| Formula | Space group | Case | Functional | Volume [Å³/atom] | experiment |
|---|---|---|---|---|---|
| Ba2MgUO6 | Fm-3m | - | r²SCAN | 14.8 | - |
| hexagonal Al2LiNi | P63/mmc | - | r²SCAN | 13.8 | - |
| Cs2SiH6 | Fm-3m | - | r2SCAN+rVV10 | 16.6 | - |
| tetragonal BH4K3Rb | P-4m2 | no spin | r²SCAN | 35.0 | - |
| orthorhombic NNbS | Pmmn | - | r2SCAN+rVV10 | 17.3 | - |
| tetragonal Ca2H4Pd | I4mm | - | r²SCAN | 12.6 | - |
| tetragonal NbO4Rh | I-4m2 | - | vdW-DF-cx | 12.4 | - |
| tetragonal calcium hydride iodide (CaHI) | P4/nmm | - | rev-vdW-DF2 | 23.2 | volume = 24.70 Å³/atom (diffraction) |